Simulation summary

## CdHgZn₂S₄ (R3m)
DFT-HSE06 results
calculated lowest direct band-gap energy E_dir: 1.655 eV

## MgV₂O₆ (C2/m)
HSE12s+SOC results
calculated lowest direct band-gap energy E_dir: 4.854 eV

## Pb₂ZnO₂I₂ (C2/m), lattice fixed to that of Pb₂CdO₂I₂
rVV10 results
calculated lowest direct band-gap energy E_dir: 2.168 eV

## Pb2Nb2O7 (C2/m)
DD-r²SCANH+SOC results
calculated lowest direct band-gap energy E_dir: 4.619 eV

## ScBrI2 (C2/m)
TASK results
calculated lowest direct band-gap energy E_dir: 2.076 eV

## PdP₂ (C2/c), uniaxial ε_[001] = -2.4%, ε_⊥ = 0
GW (G0W0 from r²SCAN) results
calculated lowest direct band-gap energy E_dir: 1.036 eV

## Cu₃TaS₂Te₂ (Cmm2)
DFT-HSE06 results
calculated lowest direct band-gap energy E_dir: 2.472 eV

## Ba₂AuO₂Br (R3̄m)
DFT-HSE06 results
calculated lowest direct band-gap energy E_dir: 3.535 eV

## SrSi4O9 (C2)
DFT-r2SCAN results
calculated lowest direct band-gap energy E_dir: 5.422 eV

## ordered Sn₀.₂₅Ge₀.₇₅S (Pm), ε_biax = -1.2% in the (001) plane
GW (G0W0 from HSE06) results
calculated lowest direct band-gap energy E_dir: 1.659 eV
experiment: Sn0.25Ge0.75S (Pnma): smallest direct gap = 1.43 eV (nanostructure, diffuse reflectance)

## Y₂Sc₂AlN₅ (R3m), +1% axial strain in the [11̄00] direction
CAM-B3LYP+SOC results
calculated lowest direct band-gap energy E_dir: 4.966 eV
energy difference ΔE with respect to the unstrained lattice: 0.995 meV atom⁻¹
σ_uniaxial (tensile > 0): 2.613 GPa

## CaHe₂HfF₆ (Fm3̄m)
DFT-HSE06 results
calculated lowest direct band-gap energy E_dir: 10.12 eV

## zinc blende GaN (F4̄3m), +4.5% shear, axes [110] and [001]
DFT-HSE06 results
calculated lowest direct band-gap energy E_dir: 2.822 eV
experiment: unstrained GaN (zincblende, F-43m): band gap = 3.23 eV (298 K)

## MgAuO₂ (C2/m)
DFT-r2SCAN results
calculated lowest direct band-gap energy E_dir: 0.919 eV

## BaAu2O4 (I41/a), +2.4% uniaxial strain along [001], other dimensions held
DFT-HSE06 results
calculated lowest direct band-gap energy E_dir: 2.938 eV

## BaMg₂H₆ (P4/mmm)
AM05+SOC results
calculated lowest direct band-gap energy E_dir: 2.749 eV